First-principles data

r2SCAN+rVV10 gives OsCd8Hg3Te12 (space group P1, no. 1) a bulk modulus of 43 GPa.
DFT (r2SCAN) predicts that Ga4Cu9Ba (space group I4/mcm, no. 140) has a bulk modulus of 107 GPa.
DFT (r2SCAN) gives Zn3Mg2 (space group Cmce, no. 64) a bulk modulus of 64 GPa.
r2SCAN+rVV10 gives Ga2Na2S3 (space group C2/m, no. 12) a bulk modulus of 40 GPa.
DFT (r2SCAN) gives Ga2Ni3Tm (space group P6/mmm, no. 191) a bulk modulus of 144 GPa.
DFT (PBEsol) predicts that ZrB12 (space group Fm-3m, no. 225) has a bulk modulus of 241 GPa. Measurements on it find a bulk modulus of 234 GPa (from elastic constants measured at low temperature).
DFT (r2SCAN) predicts that Co20Ga3B6 (space group Fm-3m) has a bulk modulus of 220 GPa.
DFT (r2SCAN) predicts that AuCaAs (space group P6_3/mmc, no. 194) has a bulk modulus of 69 GPa.
r2SCAN+U gives Ti2HfO6 (space group C2/m, no. 12) a bulk modulus of 174 GPa.
DFT (r2SCAN) predicts that CdAlSbS (space group R3m) has a bulk modulus of 55 GPa.
r2SCAN+rVV10 gives Ba3Ta2O7 (space group I4/mmm) a bulk modulus of 154 GPa.
DFT (r2SCAN) gives FeZn6 (space group C2/m) a bulk modulus of 89 GPa.